Simulation summary

According to DFT (PBE), wurtzite CdS (remark: without LO-TO splitting) has a top zone-centre optical mode of 282 cm⁻¹. Experimentally, CdS (F-43m) has a highest zone-centre phonon of 246 cm⁻¹ (film, 4.1 nm, 100 K, in situ resonant Raman).
According to SevenNet-0 (machine-learned potential), monoclinic GeN4Si2 in Pm, monoclinic has a formation energy from the elements of -0.80 eV per atom.
According to revTPSS, Ni2NH in P-4m2 (remark: doubtful) has a density of states within about 0.2 eV of the Fermi energy of 0.234 states/eV per atom.
At the rigid-ion Morse (force field) level, BaSrTiZrO6 in F-43m shows a volume of 13.4 Å³/atom.
At the PBE+U level, orthorhombic Be3HgO4 in Amm2, orthorhombic shows a theoretical minimum direct band gap of 1.219 eV.
At the PBE+D4 level, Ga3AlN4 in R-3m (+1.5% biaxial strain in the (0001) plane) shows a direction-averaged hole mass mh (harmonic mean) of 0.715 mₑ.
At the DFT (PBE) level, tetragonal AlCo2W in P4/mmm, tetragonal (remark: without LO-TO splitting) shows a top zone-centre optical mode of 345 cm⁻¹.
According to r2SCAN meta-GGA, W4TiCN4 in P3m1 has a theoretical band-gap energy of 0.00 eV.
According to DFT (PBE), monoclinic ordered ScIn0.5Ga0.5O3 in Cm, monoclinic (+0.75% [010] uniaxial strain) has a strain energy per atom of 0.390 meV/atom and a uniaxial normal stress (compression negative) of 1.371 GPa.
According to MACE-MPA-0 (machine-learned potential), rutile GeO2 ((110) in-plane biaxial strain of +0.75%) has a strain energy per atom of 1.941 meV/atom and a mean in-plane stress σ∥ (positive = tensile) of 4.201 GPa.
At the PET-OMAD-S (machine-learned potential) level, HfPd2 in I4/mmm (+2.4% biaxial strain in the (001) plane, other dimensions held) (remark: without LO-TO splitting) shows a top zone-centre optical mode of 178 cm⁻¹.
At the DFT (PBE) level, tetragonal LaNb2O8Y in I-4, tetragonal shows a volume of 13.5 Å³/atom.
According to PET-MAD-S 1.6 (machine-learned potential), PdAu in R-3m (+0.8% biaxial strain in the (0001) plane) has a strain energy per atom of 1.111 meV/atom and a mean in-plane stress σ∥ (positive = tensile) of 1.360 GPa.
At the TPSS level, trigonal ordered Ta0.25Nb0.75P in P3m1, trigonal (remark: doubtful) shows a density of states within about 0.2 eV of the Fermi energy of 0.396 states/eV per atom.
According to DFT (PBE), orthorhombic O4TaV in Cmmm, orthorhombic has a net magnetization of 0.33 μ_B/atom.
According to PET-OMAD-S (machine-learned potential), monoclinic AgAl2Cu in P2/m, monoclinic has an incompressibility of 112 GPa.
According to DFT (PBE), GeSi5N8 in Pm (remark: doubtful: it includes the strain energy of another functional's geometry) has a formation energy from the elements of -0.97 eV per atom.
At the DFT (PBEsol) level, monoclinic O3W in P21/c, monoclinic (+1.6% biaxial strain in (001), no Poisson relaxation) (remark: doubtful) shows an electron effective mass m* of 0.36 mₑ. In the lab, unstrained O3W (P21/c) shows an electron mass of 0.9 m_e (298 K, approximate value).
At the RPBE level, monoclinic Cr2N5Nb3 in C2/m, monoclinic shows a density of states within about 0.2 eV of the Fermi energy of 0.454 states/eV per atom, a spin polarisation in the vicinity of the Fermi level of 21.38 % and a maximum spin magnetic moment on a single atom of 2.537 Bohr magnetons.
According to PET-OMat-S (machine-learned potential), Li2CaSrH6 in P4/mmm (remark: without LO-TO splitting) has a top zone-centre optical mode of 1307 cm⁻¹.
At the DFT (PBEsol) level, A15 GeMo3 shows a theoretical density of 10.10 g/cc, a mean nearest-neighbour distance of 2.528 Å, a unit-cell edge length a of 4.912 Å and a mean Mo-site bond distance (CN = 14) of 2.854 Å. Experiment gives it a density of 9.7 g/cm³ (cubic) and a = 4.933 Å (A15).
According to GW (G₀W₀@PBE), 2H-AlP (+3% [11-20] uniaxial strain) has a theoretical band-gap energy of 2.32 eV. Experimentally, unstrained AlP (zincblende, F-43m) has a band gap of 2.42 eV (300 K, indirect).
According to DFT (PBE), Cs2CaSnBr6 in P4/mmm (at 0.5 GPa) has a theoretical minimum direct band gap of 1.257 eV.
At the DFT (PBEsol) level, tetragonal AlCuPt2 in P4/mmm, tetragonal (+1.2% [001] uniaxial strain) shows a volume of 13.7 Å³/atom.